Calculated properties

MACE-MPA-0 (machine-learned potential) run on Nb5Mo (Cmmm), -1.2% uniaxial strain along [010] finished: V/N = 17.7 Å^3/atom
B3LYP+SOC run on Na₂PbSnCl₆ (R3, No. 146) finished: V/N = 31.5 Å^3/atom
HSE06 run on kesterite-type Cu₂ZnGeTe₄, -1% biaxial strain parallel to (001) finished: V/N = 27.3 Å^3/atom
r2SCAN+D4 run on Cs2Ba2AsSb (P4mm), at 0.5 GPa finished: V/N = 47.3 Å^3/atom
HSEsol run on fluorite-type PtSn₂ finished: V/N = 21.9 Å^3/atom; vs expt.: volume 22.19 Å³/atom (diffraction)
HSE06+D3 run on ordered Hf₀.₅Zr₀.₅S₂ (P2/m, No. 10) finished: V/N = 23.2 Å^3/atom
rVV10 run on C₂F₆S (P2₁/m, No. 11), P = 3 GPa finished: V/N = 11.7 Å^3/atom
revTPSS run on WRu₂Ga (Fm3̄m, No. 225) finished: V/N = 14.1 Å^3/atom
PBEsol run on gamma-TiAl (P4/mmm) finished: V/N = 15.8 Å^3/atom
HSE06 run on RhBiSe (P2₁3, No. 198) finished: V/N = 20.8 Å^3/atom
r2SCAN run on Pt₅AlGa (P4/mmm, No. 123) finished: V/N = 15.6 Å^3/atom
BLYP+D3(BJ) run on LiAgSe (Cmme, No. 67) (remark: doubtful: it relaxed to a cell whose proportions differ from the given one's by over 8%) finished: V/N = 20.2 Å^3/atom
r2SCAN run on ZnNi₂V₂O₈ (Cmce, No. 64) finished: V/N = 10.7 Å^3/atom
HSE06 run on PbCd₄Se₅ (Imm2, No. 44) finished: V/N = 30.9 Å^3/atom
PBEsol run on wurtzite CdS, +3% biaxial strain parallel to (0001) finished: V/N = 25.4 Å^3/atom; vs expt.: unstrained CdS (P63mc): volume 25.12 Å³/atom (diffraction)
r2SCAN+SOC run on BeMgSn₂As₄ (I4̄2m, No. 121) finished: V/N = 24.7 Å^3/atom
HSE06 run on KAgTl₂O₂ (Cm, No. 8) finished: V/N = 22.7 Å^3/atom
r2SCAN run on BaCd₄La (F4̄3m, No. 216) finished: V/N = 27.9 Å^3/atom
PBEsol run on LuAlTa2O8 (P2/m) finished: V/N = 11.5 Å^3/atom
LDA run on AuS (C2/m, No. 12), -0.75% biaxial strain parallel to (100) (remark: doubtful: it relaxed to a cell whose proportions differ from the given one's by over 8%) finished: V/N = 19.1 Å^3/atom
r2SCAN run on GeS₂ (I4̄2d, No. 122) finished: V/N = 24.1 Å^3/atom; vs expt.: volume 22.88 Å³/atom (diffraction)
PBEsol run on Cu3S2 (R32) finished: V/N = 14.6 Å^3/atom
PET-OMAD-S (machine-learned potential) run on CuHf₂Sb₃ (P4̄m2, No. 115) finished: V/N = 21.1 Å^3/atom; vs expt.: volume 22.03 Å³/atom (diffraction)
HSEsol run on AuCuCoSn (P3m1), at 5 GPa finished: V/N = 15.9 Å^3/atom